Calculated properties

Measurements on Zn3TeO6 (C2/c) find a volume of 11.32 Å³/atom (293 K, diffraction). Within DFT-r2SCAN, Zn3TeO6 (R3, No. 146) is found to have a mean atomic volume of 10.7 Å³ per atom.
Within DFT-r2SCAN, Li2AuN3 (R-3m) is found to have a mean atomic volume of 11.1 Å³ per atom.
Measurements on BaB2S4 (Cc) find a volume of 20.99 Å³/atom (diffraction). Within DFT-r2SCAN, BaB2S4 (P4/nbm, No. 125) is found to have a mean atomic volume of 21.5 Å³ per atom.
Within DFT-r2SCAN, yttrium zinc nitride (YZn3N3) (P63/mmc, No. 194) is found to have a mean atomic volume of 12.3 Å³ per atom.
Within r²SCAN+rVV10, potassium copper iodide (KCuI4) (Cm, No. 8) is found to have a mean atomic volume of 38.3 Å³ per atom.
As measured, TlF (P4/nmm) has a volume of 21.91 Å³/atom (diffraction). Within rev-vdW-DF2, TlF-I is found to have a mean atomic volume of 21.9 Å³ per atom.
Within DFT-r2SCAN, lanthanum aluminum rhodium oxide (La2AlRhO6) (R-3, No. 148) is found to have a mean atomic volume of 11.7 Å³ per atom.
Within DFT-PBEsol, SrMg2Pt3 intermetallic (P6/mmm, No. 191) is found to have a mean atomic volume of 19.1 Å³ per atom.
Within r²SCAN+rVV10, Ba3(CN2)Cl4 (R-3m, No. 166) is found to have a mean atomic volume of 27.4 Å³ per atom.
platinum scandium telluride (PtScTe4) (P-3m1, No. 164) was studied in rev-vdW-DF2, where its mean atomic volume equals 27.2 Å³ per atom.
Li4Mg2ON2 (R3m, No. 160) was studied in r²SCAN+rVV10, where its mean atomic volume equals 10.8 Å³ per atom.
Measurements on Mg2Si (Fm-3m) find a volume of 21.22 Å³/atom (diffraction). Within DFT-r2SCAN, β-Mg2Si is found to have a mean atomic volume of 21.2 Å³ per atom.
Within r²SCAN+rVV10, lithium thallium scandium chloride (LiTl2ScCl6) (R-3, No. 148) is found to have a mean atomic volume of 24.4 Å³ per atom.
Within DFT-PBEsol, In4Sn intermetallic (P3m1, No. 156) is found to have a mean atomic volume of 25.8 Å³ per atom.
When BaCu8As4 (I4/m) is measured, the volume is 16.69 Å³/atom (diffraction). barium copper arsenide (BaCu8As4) (I4/m, No. 87) was studied in DFT-r2SCAN, where its mean atomic volume equals 16.5 Å³ per atom.
Within DFT-PBEsol, barium gold hydride (BaAu2H2) (R3m, No. 160) is found to have a mean atomic volume of 19.4 Å³ per atom.
BiSbF6 (Pmn21, No. 31) was studied in rev-vdW-DF2, where its mean atomic volume equals 14.5 Å³ per atom.
Li4CaSn4Te7 (P21/m) was studied in DFT-r2SCAN, where its mean atomic volume equals 29.1 Å³ per atom.
NbO2F (Cc, No. 9) was studied in r²SCAN+rVV10, where its mean atomic volume equals 13.8 Å³ per atom.
magnesium mercury zinc sulfide (MgHg2ZnS4) (P2221, No. 17) was studied in DFT-r2SCAN, where its mean atomic volume equals 23.4 Å³ per atom.
Experiment gives TiB (Pnma) a volume of 10.67 Å³/atom (diffraction). CrB-type TiB was studied in DFT-r2SCAN, where its mean atomic volume equals 10.6 Å³ per atom.
potassium lithium beryllium fluoride (KLiBe2F6) (P3, No. 143) was studied in r²SCAN+rVV10, where its mean atomic volume equals 16.4 Å³ per atom.
sodium lithium molybdenum oxide (NaLiMoO4) (Imma, No. 74) was studied in DFT-r2SCAN, where its mean atomic volume equals 12.1 Å³ per atom.
TaNCl (Pmmn, No. 59) was studied in r²SCAN+rVV10, where its mean atomic volume equals 17.3 Å³ per atom.